We ran r2SCAN on niobium dinitride (space group P3̄m1) and found that its mean atomic volume is 10.7 Å³/atom.
We ran r2SCAN+rVV10 on CoTi₂Te₅ (space group P1̄) and found that its total magnetic moment per atom is 0.15 Bohr magnetons per atom.
When MnFeSc₂O₆ (space group P31m) is calculated with r2SCAN, the total magnetic moment per atom is 0.00 Bohr magnetons per atom.
We ran r2SCAN+rVV10 on Bi₂CrSbS₆ (space group P2₁/m) and found that its formation energy per atom is -0.55 eV/atom.
We ran r2SCAN on ZnAuF3 (space group P-1) and found that its formation energy per atom is -1.83 eV/atom.
We ran r2SCAN+rVV10 on the AgSbTe (0001) surface (space group P3̄m1) and found that its surface energy σ is 0.22 J m⁻².
We ran r2SCAN on GaTi₂SiN₅ (space group C2/c) and found that its crystal density is 4.59 g/cc, its signed distance to the hull of all other phases (positive above) is 91 meV/atom and its cohesion energy is 5.81 eV/atom.
We ran r2SCAN on Cr4Co11H15 (space group I4/m) and found that its shear modulus μ is 95 GPa and its modulus of elasticity in tension is 235 GPa.
When Sc₄AsTe₃ (space group Cmmm) is calculated with r2SCAN, the shear modulus μ is 41 GPa and the modulus of elasticity in tension is 104 GPa.
When TiCoZnSb₂ (space group R3m) is calculated with r2SCAN+rVV10, the total magnetic moment per atom is 0.00 Bohr magnetons per atom.
We ran r2SCAN on Y₂HfSi (space group Cm) and found that its mean atomic volume is 25.0 Å³/atom.
We ran r2SCAN+rVV10 on zinc telluride and found that its total magnetic moment per atom is 0.00 Bohr magnetons per atom.
When BiGaO₃ (space group I4/m) is calculated with HSE06, the calculated E_gap is 2.90 eV.
When the rubidium metaphosphate (011) surface (space group Cmcm) is calculated with r2SCAN (remark: perhaps lowered by a distortion), the surface energy σ is 0.06 J m⁻².
When YBiCoO₆ (space group P2₁/c) is calculated with r2SCAN+U+rVV10, the mean atomic volume is 12.2 Å³/atom.
When NiPd₂CuAu₄ (space group P4/mmm) is calculated with PBEsol, the mean atomic volume is 14.9 Å³/atom.
When WGa (space group Fd3̄m) is calculated with r2SCAN, the formation energy per atom is 0.36 eV/atom.
When CoPdSn (space group P4/nmm) (double counting: fixed, bands: pbesol, kelvin: 600) is calculated with PBEsol+DMFT at 600 K with a fixed double counting, paramagnetic, the gap in the paramagnetic DMFT spectral function is 0.0 eV, the DFT+DMFT mass enhancement factor is 2.64, the DMFT electronic specific heat coefficient per formula unit is 29.3 mJ/(mol K²), the maximum persistent local moment μ_loc (one Cartesian component, paramagnetic DMFT) is 0.99 μ_B and the maximum DMFT instantaneous local moment √⟨m_z²⟩ is 1.62 μ_B.
When ZrNbFe₂Co₂AlSn (space group P4̄m2) is calculated with r2SCAN+rVV10, the mean atomic volume is 14.3 Å³/atom.
When the CdC₂Br₂ (0001) surface (space group R3̄m) is calculated with r2SCAN+D4, the surface energy σ is 0.08 J m⁻².
We ran r2SCAN+U on iron(III) fluoride (space group P6₃/m) and found that its largest atomic magnetic moment is 4.08 μ_B, its saturation magnetic polarisation Js is 0.36 T and its min(E_non-FM) − EFM is -87 meV per magnetic atom. When FeF3 (Fd-3m) is measured, the ordered moment is 3.32 μB (for Fe, by neutron scattering). When FeF3 (R-3c) is measured, the saturation magnetisation is 0.004 T (300 K, weak ferromagnetic moment).
We ran HSE06 on Ca₄Mg₃CdAs₄I₄ (space group P3̄m1) and found that its crystal density is 3.81 g/cc and its signed distance to the hull of all other phases (positive above) is 4 meV/atom.
When Sc₂S₅ (space group Imm2) is calculated with PET-MAD, harmonic, on a structure that the potential relaxed and DFT didn't, the lowest zone-center optical phonon frequency (MLIP, imaginary shown as negative) is 59 cm⁻¹, the ML-potential frequency of the top Gamma-point phonon excluding the LO shift is 416 cm⁻¹, the lowest phonon frequency at cell-doubling wavevectors from a machine-learning potential (negative if imaginary) is 20 cm⁻¹, the frequency of the most unstable phonon mode with a machine-learned interatomic potential (negative, or 0 if all modes are stable) is 0 cm⁻¹, the upper limit of the phonon spectrum predicted by an ML potential is 424 cm⁻¹ and the average phonon frequency from a machine-learning interatomic potential is 222 cm⁻¹.
When MgAs₂O₆ (space group P3̄1m) is calculated with r2SCAN+rVV10, the shear modulus μ is 95 GPa and the modulus of elasticity in tension is 236 GPa.
We ran r2SCAN+rVV10 on Th3As4 (space group I-43d) and found that its formation energy per atom is -1.57 eV/atom.
When SiP2O7 (space group C2/c) (no spin) is calculated with r2SCAN, the crystal density is 3.45 g/cc and the cohesion energy is 5.60 eV/atom. As measured, SiP2O7 (AIII, monoclinic, P21/c) has a density of 3.046 g/cm³ (single crystal, X-ray density, X-ray diffraction).
When the FeCr₃TiTe₆ (21̄1̄6) surface (space group R3) is calculated with r2SCAN, the surface energy σ is 0.44 J m⁻².
When Mo₂CoNiPt₃ (space group C2/m) is calculated with r2SCAN, the largest atomic magnetic moment is 2.10 μ_B and the absolute value of the spin polarization at EF is 14 %.
We ran r2SCAN on Ba₂LuO₃(O₂) (space group P2₁/c) and found that its mean atomic volume is 17.1 Å³/atom.
We ran r2SCAN+U on MnPoO₃ (space group Pnma) and found that its bulk elastic modulus is 109 GPa.
When Al2GeSb2 (space group P-42m) is calculated with r2SCAN+rVV10, the formation energy per atom is -0.16 eV/atom.
When Au2WSiTe5 (space group P1) is calculated with r2SCAN+rVV10, the mean atomic volume is 26.8 Å³/atom.